Simulation summary

We ran DFT (PBE) on TaNbC (space group P$\bar{3}$m1) and found that its energy of formation is -0.60 eV/atom.
We ran TPSS on CoPt$_3$Ni$_2$Si$_3$ (space group P3m1) and found that its density of states within about 0.2 eV of the Fermi level is 0.436 states/eV per atom.
When Au$_3$CuSn$_4$ (space group C2/m) ((001) biaxial strain, ε = -2%) is calculated with DFT-LDA, the density of states within about 0.2 eV of the Fermi level is 0.318 states/eV per atom, the energy relative to the unstrained cell is 7.455 meV/atom and the mean in-plane stress, positive in tension is -2.903 GPa.
When an atomically thin sheet of W$_3$S$_5$Te is calculated with HSE06 hybrid DFT (remark: doubtful), the electron affinity is 3.08 eV.
When an atomically thin sheet of vanadium(IV) selenide is calculated with DFT (PBEsol), the work function is 5.03 eV.
When Cd$_4$SSe$_2$Te (space group P3m1) is calculated with Stillinger-Weber (force field), the volume is 28.4 Å³/atom.
When VPO$_3$ (space group R3m) is calculated with AM05 (remark: not the ground state), the largest spin moment on one atom is 1.655 μB.
We ran HSE06 hybrid DFT on cubic perovskite lead metastannate and found that its calculated smallest direct gap is 3.748 eV. Measurements on PbSnO3 (Fd-3m) find a band gap of 2.8 eV (powder, UV-vis diffuse reflectance).
When ZrVC$_2$ (space group R$\bar{3}$m) is calculated with DFT (PBE), the energy of formation is -0.61 eV/atom.
We ran r2SCAN meta-GGA on ordered Cd$_{0.5}$Zn$_{0.5}$Se (space group P$\bar{4}$m2) and found that its volume is 25.7 Å³/atom.
When SrRuO3 (space group Pnma) (+2.4% biaxial strain in the (100) plane) is calculated with TPSS, the density of states within about 0.4 eV of the Fermi level is 0.855 states/eV per atom.
When ZnPtAs$_2$ (space group R3m) is calculated with PET-MAD-S 1.6 (machine-learned potential), the lowest optical phonon at the zone centre (negative if imaginary) is 50.35 cm⁻¹.
We ran DFT (PBE) on AgCuAl$_2$ (space group Cm) (+1.6% uniaxial deformation along [001]) and found that its density of states within about 0.2 eV of the Fermi level is 0.335 states/eV per atom, its mean Fermi velocity is 9.725 10⁵ m/s, its energy relative to the unstrained cell is 0.991 meV/atom and its uniaxial stress, positive in tension is 1.068 GPa.
When diamond-cubic germanium is calculated with r2SCAN meta-GGA, the lattice constant a is 5.675 Å, the density is 5.279 g/cm³ and the mean distance to the nearest neighbour is 2.457 Å. Experiment gives Ge (Fd-3m) a = 5.658 Å (diamond, table headed low temperature) and a density of 5.3267 g/cm³ (diamond, 300 K).
When AlN (space group P-6m2) is calculated with rev-vdW-DF2, the volume is 11.9 Å³/atom. Measurements on AlN (P63mc) find a volume of 10.43 Å³/atom (diffraction).
We ran r2SCAN meta-GGA on half-Heusler ZrCoAs and found that its volume is 16.3 Å³/atom.
When Mg5In2 (space group C2/m) (+3% biaxial strain in the (100) plane) is calculated with DFT (PBEsol), the longest distance from Mg to its first shell of neighbours is 3.894 Å and the strain normal to the (100) plane is -2.629 %.
We ran r2SCAN meta-GGA on CrNbS$_4$ (space group Cmmm) and found that its net moment is 0.46 μB/atom.
When an atomically thin sheet of cadmium difluoride is calculated with DFT (PBEsol), the mean electron mass is 0.55 m_e.
We ran HSE06 hybrid DFT on YSc$_2$In$_2$N$_5$ (space group Imm2) ((001) biaxial strain, ε = +2%) and found that its calculated smallest direct gap is 2.166 eV.
When As3N5 (space group Imm2) (+1.2% biaxial strain in the (100) plane) is calculated with r²SCAN+rVV10, the mean electron mass is 0.26 m_e.
We ran DFT (PBEsol) on Ag$_4$PdNiSn$_2$ (space group P$\bar{4}$m2) (remark: doubtful) and found that its density of states at the Fermi level is 0.433 states/eV per atom.
We ran r2SCAN meta-GGA on WGeSi (space group I4mm) (under 3 GPa) and found that its density of states within about 0.2 eV of the Fermi level is 0.098 states/eV per atom.
We ran HSE06 hybrid DFT on Ba$_2$ZrTiO$_6$ (space group Pmm2) (under 6 GPa) and found that its calculated smallest direct gap is 4.269 eV.